Calculated properties

* ilmenite-type calcium stannate: HSEsol computed energy gap 4.92 eV [experiment: band gap 4.4 eV (powder, optical absorption)]
* Cs3Mo2O8 (P1): r²SCAN+U computed energy gap 3.07 eV
* SmNiSi₂ (Cmcm): DFT-r2SCAN (remark: 4f levels left out) computed energy gap 0.00 eV
* Mg₁₆Cd₇GeSe₈S₁₆ (Pm): HSEsol computed energy gap 2.08 eV
* InGa2O3N (R3m): DFT-HSE06 computed energy gap 2.65 eV
* KTmZrSe₄ (P2/c): DFT-HSE06 (remark: 4f levels left out) computed energy gap 1.86 eV
* Li4Sn (I4/m): r²SCAN+rVV10 computed energy gap 0.00 eV
* LiPdF₆ (R3̄): DFT-HSE06 computed energy gap 0.83 eV
* YBiAlRhO6 (P-1): DD-r²SCANH with spin-orbit coupling computed energy gap 3.30 eV
* Pb₃Mg₂Se₅ (R3̄m): r²SCAN+rVV10 computed energy gap 0.69 eV
* Zn4PS2Br (I-42m): DFT-r2SCAN computed energy gap 2.19 eV
* MgSnF₆ (magnesium hexafluorostannate) (R3̄): rev-vdW-DF2 computed energy gap 5.12 eV
* OsPPo (P2₁/c): DFT-HSE06 computed energy gap 1.25 eV
* ordered CsLiSe₀.₅S₀.₅ (P4/nmm): DFT-HSE06 computed energy gap 3.45 eV
* LiZn₁₀GaGe₈Se₁₆S₁₂ (C2): DFT-HSE06 computed energy gap 2.75 eV
* YCuF₄ (I4₁/a): DFT-HSE06 computed energy gap 3.26 eV
* Sr₂Si₃O₈ (P2₁/c): PBE0 computed energy gap 6.89 eV
* CmZnPO (R3̄m): DFT-HSE06 computed energy gap 1.85 eV
* ordered Ba₀.₇₅Ca₀.₂₅P₂F₁₂ (Fmm2): HSE06+D3 computed energy gap 10.07 eV
* Te2S3O13 (C2): r²SCAN+rVV10 computed energy gap 3.48 eV
* Ag₂SiS₃ (P2₁/c): DFT-HSE06 computed energy gap 2.53 eV
* wurtzite silver iodide: r²SCAN+rVV10 computed energy gap 1.79 eV [experiment: band gap 2.8 eV (wurtzite, 300 K)]
* Ba₁₅LaAcSn₁₅O₄₈ (P1): B3LYP computed energy gap 2.94 eV
* Cd15Zn16GaPTe31 (Cm): HSEsol computed energy gap 1.69 eV
* CaO (calcium oxide) (Cmcm): GW (G0W0@r²SCAN) computed energy gap 5.62 eV [experiment: CaO (Fm-3m): band gap 7.0 eV]
* Ca₄Zn₂As₂Te₃ (P3̄m1): DFT-HSE06 computed energy gap 1.09 eV
* TlAgZn₁₄S₁₆ (Imm2): r²SCANh computed energy gap 1.59 eV
* Sr₅Ce₂O₈ (Cmcm): DFT-HSE06 computed energy gap 2.29 eV
* Pt₃Rh₄Se₁₃ (P3̄): r²SCAN+rVV10 computed energy gap 0.00 eV
* Fe2Ti3O9 (C2/c): DFT-HSE06 computed energy gap 3.59 eV
* Cu₁₅Zn₈InGe₈S₃₂ (P4̄): r²SCANh computed energy gap 0.94 eV
* CdInBr₃ (Pnma): DFT-HSE06 computed energy gap 2.67 eV